HSE gives ScAg2Al3 in P6/mmm a theoretical electronic band gap of 0.00 eV. DD-r2SCANH predicts that CsZnSbCl6 in P312 has a theoretical electronic band gap of 5.66 eV. DFT-LDA predicts that BaHfP2 in C2/m has a theoretical electronic band gap of 0.00 eV. r2SCAN+SOC predicts that ScCuOS in P4/nmm (at 5 GPa) has a theoretical electronic band gap of 1.96 eV. r2SCAN+D4 gives In4P3Sb in Amm2 (remark: doubtful: so small a gap may close between the k-points) a theoretical electronic band gap of 0.03 eV. PBEsol+DMFT gives L12 CoPt3 (+1.5% isotropic strain within the (001) plane) a theoretical electronic band gap of 0.00 eV. HSE06+D3(BJ) gives HfSnS4 in P-3m1 (+0.5% isotropic strain within the (0001) plane) a theoretical electronic band gap of 1.90 eV. DFT-LDA gives MnNi5 in Cmmm (using the TaNi5 cell parameters) a theoretical electronic band gap of 0.00 eV. HSE gives Zr2As in I4/mmm ([001] axis strained uniaxially by +2%) a theoretical electronic band gap of 0.00 eV. HSE gives cinnabar-type CdTe in P3121 ([1-100] axis strained uniaxially by +0.5%) a theoretical electronic band gap of 0.86 eV. Measurements on unstrained CdTe (phase not stated) find a band gap of 1.44 eV (298 K, one of two polymorphs). OFR2 gives CaYIr4 in F-43m a theoretical electronic band gap of 0.00 eV. HSE predicts that InAl3Sb4 in Amm2 has a theoretical electronic band gap of 1.46 eV. HSE predicts that In2AlP2As in P3m1 (+1% biaxial strain parallel to (0001), zero out-of-plane strain) has a theoretical electronic band gap of 1.70 eV. HSE06+D3(BJ) predicts that tungstenite (WS2) in P63/mmc (+2% biaxial strain parallel to (0001), zero out-of-plane strain) has a theoretical electronic band gap of 1.23 eV. As measured, unstrained WS2 (2H, P63/mmc) has a band gap of 1.35 eV. evGW@r2SCAN gives B7NP6 in I-4m2 a theoretical electronic band gap of 1.46 eV. HISS gives CuAl3As2Se2 in P-4m2 (using the CuAl3As2Te2 cell parameters) a theoretical electronic band gap of 1.97 eV.